crystal  space group  case  measured  theory  remark  result
SiGe3C4  No. 215  +2% uniaxial strain along [001]  -  DFT (PBEsol)  without LO-TO splitting  maximum zone-center phonon frequency (no LO-TO splitting) 769 cm-1
Ga3P2As  No. 156  on the lattice of In3P2As  -  HSE06+D3(BJ)  -  calculated VBM–CBM gap 0.34 eV
hafnium molybdenum sulfide (HfMoS4)  No. 187  -  -  PBE+D3(BJ)  -  B_0 53 GPa
ruthenium iridium nickel silicide (RuIrNi2Si8)  No. 123  -  -  PET-OMat-S (machine-learned potential)  -  B_0 153 GPa
Eu-Al compound EuAl4  No. 139  -  -  r2SCAN meta-GGA  doubtful  near-E_F spin polarization 30.46 %
AlB2P2Sb  P3m1  at 5 GPa  -  DFT (PBE)  -  lattice parameter along the a axis 3.560 Å; lattice parameter c 8.896 Å; ρ 3.952 g/cm^3; nearest-neighbor distance averaged over all atoms 2.104 Å; shortest bond length from P to its first coordination sphere 1.943 Å; longest P–X distance (X = first-shell neighbor) 2.351 Å
CoPdGeSi  No. 31  -  -  PET-OMat-S (machine-learned potential)  -  E_f -0.37 eV atom⁻¹
HfTi3Si8  Amm2  -  -  r2SCAN meta-GGA  -  density of states N(E) averaged over approximately E_F ± 0.4 eV 0.259 states/eV per atom
AgBiO2  Pmc21  +1% biaxial strain in the (001) plane  -  PET-OMAD-S+D3(BJ) (machine-learned potential)  doubtful: it relaxed to a cell whose proportions differ from the given one's by over 8%  E(ε) − E(0) 0.953 meV atom⁻¹; mean in-plane stress σ_∥ (positive = tensile) 1.021 GPa
beta-TeO3  -  -1.5% biaxial strain in the (0001) plane  -  SevenNet-0 (machine-learned potential)  -  E(ε) − E(0) 1.883 meV atom⁻¹; mean in-plane stress σ_∥ (positive = tensile) -1.614 GPa
rubidium cadmium arsenide (RbCd4As3)  No. 166  -1% biaxial strain in the (0001) plane  -  DFT (PBE)  -  E(ε) − E(0) 1.837 meV atom⁻¹; mean in-plane stress σ_∥ (positive = tensile) -0.901 GPa
Zr2S3Se  No. 156  -  -  PBE+D3(BJ)  without LO-TO splitting  maximum zone-center phonon frequency (no LO-TO splitting) 336 cm-1
GeSiO4  No. 46  at 3 GPa  -  WC  -  calculated lowest direct bandgap 4.300 eV
Al2B2N3Sb  No. 38  -  -  PET-OMAD-S (machine-learned potential)  -  volume per atom 14.2 Å3/atom
molybdenum tungsten sulfide (MoWS4)  No. 187  +0.5% biaxial strain in the (0001) plane  -  PBE+D3(BJ)  -  wavenumber of the lowest-lying optical phonon at the Brillouin zone centre (negative if imaginary) 32.30 cm-1
ilmenite (FeTiO3)  -  +2.4% biaxial strain in the (0001) plane  unstrained FeTiO3 (R-3): volume 10.53 Å³/atom (diffraction)  DFT (PBE)  -  volume per atom 10.8 Å3/atom